DFT results

BaO2Sr (R-3m, rhombohedral)
functional: QSGW with the vertex
band gap by QSGW with the vertex: 5.55 eV
least direct gap by QSGW with the vertex: 5.55 eV

beta-AsLiSe2
functional: QSGW with the vertex
band gap by QSGW with the vertex: 1.57 eV
least direct gap by QSGW with the vertex: 1.64 eV
measured: band gap = 1.11 eV (powder)

Se3TeZn4 (I-42m, tetragonal)
functional: QSGW with the vertex
band gap by QSGW with the vertex: 2.80 eV
least direct gap by QSGW with the vertex: 2.80 eV

K2MgTe2 (Ibam, orthorhombic)
functional: QSGW with the vertex
band gap by QSGW with the vertex: 4.34 eV
least direct gap by QSGW with the vertex: 4.44 eV

HgRb2Se2 (Pbam, orthorhombic)
functional: QSGW with the vertex
band gap by QSGW with the vertex: 3.78 eV
least direct gap by QSGW with the vertex: 3.78 eV

α-As2BaZn2 (Pnma, orthorhombic)
functional: QSGW with the vertex
band gap by QSGW with the vertex: 1.06 eV
least direct gap by QSGW with the vertex: 1.06 eV
measured: As2BaZn2 (tetragonal ThCr2Si2-type (beta), I4/mmm): band gap = 0.23 eV (ceramic, four-probe dc conductivity)

AgGaHg2Se4 (I-42m, tetragonal)
functional: QSGW with the vertex
band gap by QSGW with the vertex: 0.76 eV
least direct gap by QSGW with the vertex: 0.76 eV

Cl4CsSb (C2/m, monoclinic)
functional: QSGW with the vertex
band gap by QSGW with the vertex: 5.77 eV
least direct gap by QSGW with the vertex: 6.14 eV

wolframite indium orthotantalate (P2/c, monoclinic)
functional: QSGW with the vertex
band gap by QSGW with the vertex: 6.56 eV
least direct gap by QSGW with the vertex: 6.74 eV

lithium cadmium borate (LiCdBO3) (P-1, triclinic)
functional: QSGW with the vertex
band gap by QSGW with the vertex: 6.20 eV
least direct gap by QSGW with the vertex: 6.20 eV